Simulation summary

La2ScTiO6 (Fm-3m) by MACE-MPA-0 (machine-learned potential) => speed of sound (longitudinal, polycrystalline) 6.399 km s⁻¹, S-wave velocity of the polycrystalline material 2.910 km s⁻¹, Debye temperature ΘD from the average sound velocity 417.4 K
GeSi3C3Sn (Pmm2, No. 25), +3% strain applied along the [100] axis by GGA-PBE (remark: doubtful) => E_strained − E_unstrained 9.217 meV per atom
Ga2BP3 (Imm2) by PBEsol+D3(BJ) => orientationally averaged effective hole mass (harmonic average) 0.245 m_0
Sn3SiO8 (R-3), -1% biaxial strain in the (0001) plane by MACE-MPA-0 (machine-learned potential) => V/N 10.2 Å³/atom
ZrHf (P-6m2, No. 187), at p = 6 GPa by GGA-PBEsol => a 3.112 angstrom, c 4.997 angstrom, crystallographic density Dx 10.69 g/cm^3, avg. NN distance rNN 3.078 angstrom, shortest center-to-vertex distance in the Hf coordination polyhedron 3.078 angstrom, longest Hf–X distance (X = first-shell neighbor) 3.112 angstrom
ZrGe2SiO8 (C2, No. 5), biaxial ε∥ = -3%, (001) plane by HSE06@PBE => calculated band gap Eg 6.27 eV
HgZn2S2Se (P3m1) by DFT-LDA => C13 50.17 GPa, C33 130.1 GPa, C44 23.06 GPa
AlGaPAs (Pmm2, No. 25) by DFT-LDA => calculated band gap Eg 1.29 eV
Zr2TiPtSi4 (Pm) by PET-MAD-S 1.6 (machine-learned potential) => V/N 16.8 Å³/atom
GeSi2O6 (C222, No. 21), -0.75% strain applied along the [001] axis by GGA-PBEsol => longest Si–X distance (X = first-shell neighbor) 1.620 angstrom, average Poisson strain 0.325 %
SiPbN2F2 (Cmmm, No. 65) by DFT-LDA => calculated band gap Eg 0.00 eV
Sn8CuAu (C222, No. 21) by GGA-PBE => a 6.549 angstrom, length of lattice vector b 11.83 angstrom, c 6.585 angstrom, crystallographic density Dx 7.878 g/cm^3, avg. NN distance rNN 2.823 angstrom, shortest center-to-vertex distance in the Sn coordination polyhedron 2.811 angstrom
AgNaSe (P4/nmm, No. 129) by PET-OMat-S (machine-learned potential) => V/N 22.4 Å³/atom
InGaBN3 (P3m1, No. 156) by HSEsol => calculated minimum direct band gap 1.832 eV
Sc5Al2N7 (C2/m) by PET-OMAD-S (machine-learned potential) (remark: without LO-TO splitting) => highest phonon wavenumber at q = 0 (without LO–TO splitting) 700 cm^-1
AlGa2SbAs2 (Cm, No. 8) by AM05 => calculated minimum direct band gap 0.549 eV
cubic ZrO2 (Fm-3m), at 2.5 GPa by GW (G0W0@LDA) => calculated minimum direct band gap 5.268 eV; vs expt.: ZrO2 (monoclinic, P21/c) at ambient pressure: smallest direct gap 5.3 eV (electron energy loss spectroscopy)
GaIn4Sb5 (R3m, No. 160), at p = 3 GPa by GGA-PBE (remark: doubtful) => near-Fermi-level density of states (DOS, window half-width ≈ 0.2 eV) 0.025 states/eV per atom
InGaY2N4 (Cm, No. 8) by GGA-PBE => mean distance d_avg of the 6 nearest atoms from the Ga site 2.349 angstrom
MgCe (Pm-3m, No. 221) by GGA-PBEsol (remark: doubtful) => near-Fermi-level density of states (DOS, window half-width ≈ 0.2 eV) 3.859 states/eV per atom
PtHf3Si4 (Pm, No. 6) by MACE-MPA-0 (machine-learned potential) (remark: without LO-TO splitting) => highest phonon wavenumber at q = 0 (without LO–TO splitting) 335 cm^-1
Zn2SSe (P3m1, No. 156) by HSE => calculated minimum direct band gap 2.542 eV
Ti2CSi (R-3m, No. 166), biaxial ε∥ = +1.5%, (10-10) plane by GGA-PBEsol => V/N 13.0 Å³/atom
LaKSTe (R3m, No. 160) by DFT-LDA => orientationally averaged effective hole mass (harmonic average) 0.565 m_0